Computed values

Within DFT (r2SCAN), ordered Cs0.2K0.6Rb0.2F [Cm, No. 8] is found to have a Rb–neighbour distance averaged over the 6 closest atoms of 2.804 Å and a K–neighbour distance averaged over the 6 closest atoms of 2.708 Å.
NbVS3Te [P3m1] was studied in rVV10, where its elastic stiffness constant C13 equals 14.05 GPa, its elastic stiffness constant C33 equals 57.41 GPa, its elastic stiffness constant C44 equals 6.49 GPa, its largest atomic spin magnetic moment equals 0.724 μB and its isotropic Poisson ratio (VRH) equals 0.308.
Within MACE-MPA-0 (machine-learned potential), CaSiO2S [P4mm, No. 99] is found to have an incompressibility of 129 GPa.
In experiments on KAuC2 (P4/mmm), the highest zone-centre phonon is 1997 cm⁻¹ (powder, Raman). KAuC2 [P42/mmc] was studied in optB88-vdW (remark: without LO-TO splitting), where its highest-frequency Γ mode without LO–TO splitting equals 2010 cm-1.
Within GFN1-xTB (tight binding), TiSi4C5 [I-4, No. 82] is found to have an average volume per atom of 11.3 Å³ per atom.
ZnBeGeSiAs4 [I-4, No. 82] was studied in hybrid DFT (HSE06), where its Debye temperature (elastic) equals 398.0 K.
Pt3SnS4Se2Te2 [Cm, No. 8] was studied in r2SCAN+D3(BJ), where its ΔEf equals -0.44 eV/atom.
AlMoW4 [P4/mmm, No. 123] was studied in rev-vdW-DF2 (remark: doubtful: it includes the strain energy of another functional's geometry), where its ΔEf equals 0.10 eV/atom.